[optB88-vdW] rock-salt cesium fluoride [Fm-3m]: lattice constant a = 5.993 Å; vs measured: a = 6.01 Å (rock-salt, 298 K)
[r2SCAN0] beta-manganese monoboride: lattice constant a = 5.953 Å, lattice constant b = 2.967 Å, lattice constant c = 4.357 Å; vs measured: a = 5.563, b = 2.977, c = 4.147 Å (300 K, diffraction, on the paper's own axes)
[r2SCAN+D3] full-Heusler Ni2ZrSn: lattice constant a = 6.232 Å; vs measured: a = 6.276 Å (diffraction)
[vdW-DF3-opt2] lead germanate [P3]: lattice constant a = 10.270 Å, lattice constant c = 10.737 Å; vs measured: a = 10.19, c = 10.624 Å (diffraction)
[DFT (r2SCAN)] TbB2 [P6/mmm]: lattice constant a = 3.304 Å, lattice constant c = 3.901 Å; vs measured: a = 3.28, c = 3.86 Å (hexagonal)
[DFT (PBEsol)] Y2Mo4O15 [P21/c]: lattice constant a = 6.768 Å, lattice constant b = 9.587 Å, lattice constant c = 10.599 Å, cell angle β = 105.11 degrees; vs measured: a = 6.811, b = 9.583, c = 10.512 Å (monoclinic, single crystal, 293 K, single-crystal X-ray diffraction, on the paper's own axes)
[DFT (PBE)] alpha-niobium subcarbide [Pnma]: lattice constant a = 10.966 Å, lattice constant b = 3.100 Å, lattice constant c = 4.989 Å
[DFT (PBEsol)] HoPt3 [Pm-3m]: lattice constant a = 4.047 Å; vs measured: a = 4.058 Å (ordered Cu3Au type)